First-principles data

compound	space group	system	method	remark	result	observed
monoclinic InO₄Ta	-	-	HSE06 hybrid DFT	-	calculated band gap 5.37 eV	-
Al₂₄Ga₇N₃₂Sb	Cm	-	r2SCANh	-	average volume per atom 10.8 Å3/atom	-
CoDy₃O₆	Cmc2₁	(110) face	r2SCAN meta-GGA	4f levels left out	electron affinity (semilocal DFT) 3.69 eV; semilocal ionisation potential IP = E_vac − EV 4.63 eV	-
orthorhombic Bi₂CaO₉Ta₂	-	-	r2SCAN+rVV10	-	net magnetization 0.00 μB/atom	-
Cu₆GeZn	Pmm2	-	r2SCAN meta-GGA	-	modulus of elasticity in shear 45 GPa; Young's modulus of elasticity 122 GPa	-
AsMgPSn	I2₁2₁2₁	-	QSGW with the vertex	-	quasiparticle band gap from QSGW including vertex corrections 1.88 eV; minimum vertical gap Eg,dir at the vertex-corrected QSGW level 1.88 eV	-
CF₃KO	P2₁/c	-	DD-RSH-CAM	-	calculated excess of the smallest direct bandgap over the fundamental bandgap at the DD-RSH-CAM level 0.00 eV	-
Ba3Zr2O6	I4/mmm	-	r2SCAN meta-GGA	-	net magnetization 0.00 μB/atom	-
Zn2Sn2SbP3	C2	-	the study of doping limits (r2SCAN, against HSE06's band edges)	-	n-type doping limit below the conduction band minimum 0.13 eV; p-type Fermi level limit above Ev -0.19 eV	-
Ir₃Sc₂Si₄	Cmce	-	DFT (PBEsol)	-	Wulff-shape surface energy Σγ_hkl A_hkl/ΣA_hkl 1.845 J m⁻²; Wulff area fraction of the main facet family 25 %; degree of flatness of the equilibrium particle shape 1.09; elongation of the Wulff shape 1.01; degree of sphericity of the equilibrium crystal habit 0.96; nanoparticle formation energy (size 5 nm) -0.777 eV per atom	-
FeIrO₆Sr	C2	-	r2SCAN meta-GGA	-	net magnetization 0.78 μB/atom	-
perovskite CaZrS3	Pnma	-	r2SCAN meta-GGA	-	bulk modulus B0 75 GPa	-
Al₁₆FeHf₁₅Ti₁₆	P3̄m1	spin-paired calculation	r2SCAN meta-GGA	-	crystallographic density Dx 7.63 g/cm³; cohesive energy of the solid 5.15 eV per atom; Fermi-level density of states 0.851 per eV per atom	-
Mo₃Si₄Y₂	Pnma	-	r2SCAN meta-GGA	-	net magnetization 0.00 μB/atom	-
AlFO₄Sr₃	I4/mcm	-	an estimate of Ce³⁺'s light (r2SCAN+U ΔSCF and a learned potential's force constants)	-	Ce(III) luminescence Stokes shift (est.) 0.13 eV; estimated bandwidth of each component of the Ce³⁺ emission doublet at 300 K 147 meV	-
AgCd₂GaS₂Se₂	Fmm2	-	r2SCAN+rVV10	-	average volume per atom 24.7 Å3/atom	-
Ca2ScPt7As3	I-4m2	-	r2SCAN meta-GGA	-	modulus of elasticity in shear 48 GPa; Young's modulus of elasticity 129 GPa	-
B₆Ta₅	Cmmm	-	r2SCAN meta-GGA	-	average volume per atom 10.6 Å3/atom	volume 10.61 Å³/atom (diffraction)
FeHfSi₂	Immm	-	r2SCAN meta-GGA	-	modulus of elasticity in shear 114 GPa; Young's modulus of elasticity 273 GPa	-
Mg₂O₂₄S₆SnTi	R3	-	r2SCANh	-	enthalpy of formation -1.88 eV per atom	-
Mg₈Pd	I4/mmm	-	r2SCAN+rVV10	-	bulk modulus B0 47 GPa	-
GeK₄Se₄	P4̄2₁c	-	r2SCAN+rVV10	-	enthalpy of formation -1.13 eV per atom	-
O₅Pb₃Ti	P2₁	-	HSE06 hybrid DFT	-	calculated band gap 3.51 eV	-
Al₅Cu₆	Cm	(010) face	r2SCAN meta-GGA	-	work function φ 4.70 eV	-